Calculated properties

- PdCu2H2 (#164): r²SCAN mass per unit volume 8.55 g cm⁻³, cohesive energy 3.26 eV atom⁻¹, density of states at the Fermi level 0.21 per eV per atom
- GeSbAsO6 (#149): r²SCAN+rVV10 mean atomic volume 11 Å3/atom
- KZnP (#194): HSE ΔH_f -0.5 eV atom⁻¹
- LuCd2 (#191): r²SCAN+rVV10 integrated solar absorptance A_sol of an optically flat surface 37 %, plasmonic figure of merit −ε′/ε″ at 633 nm 0.70, reflectivity at 633 nm 61 %, T_vis (daylight, 10 nm thick film) 42 %, polarised reflectance contrast ΔR at 633 nm 18 points
- RbTaAs2 (#122): r²SCAN mean atomic volume 36 Å3/atom
- CsCl-type IrAl: r²SCAN ΔH_f -1.0 eV atom⁻¹ [lab value: formation enthalpy -185.5 kJ/mol, or -0.9613 eV/atom (powder, direct synthesis calorimetry)]
- double perovskite La2MgGeO6: TASK calculated E_gap 5.6 eV
- KNbNiAs2 (#119): r²SCAN+rVV10 mass per unit volume 5.17 g cm⁻³, energy above the convex hull of competing phases 21 meV/atom, cohesive energy 4.33 eV atom⁻¹
- NaBaGe3Te (#63): r²SCAN+rVV10 total magnetic moment per atom 0.0 μB per atom
- MgGaAlSe4 (#82): GW (G0W0 from r²SCAN) calculated E_gap 3.9 eV
- (PCl4)(TeCl5) (P4/n), gap: HSE06: the Bethe-Salpeter equation (on r²SCAN's bands, from HSE06's gap) E_opt (lowest bright exciton, band gap from HSE06) 1.39 eV
- CsMgCl3 (#194): r²SCAN+rVV10 mean atomic volume 27 Å3/atom
- Ra2Pd2Cd (#71): r²SCAN intrinsic resistivity at 300 K 61 μΩ-cm
- FeOCl-type ZrNCl: r²SCAN mean atomic volume 21 Å3/atom [lab value: ZrNCl (R-3m): volume 17.29 Å³/atom (diffraction)]
- K3BC2N2 (#44): r²SCAN+rVV10 total (electronic + ionic) dielectric constant 8
- CaCuH3 (Pm-3m): r²SCAN Allen-Dynes logarithmic average frequency ω_ln calculated with the r2SCAN functional 73.5 meV, electron–phonon coupling constant times mean square phonon energy in r2SCAN 1921 meV²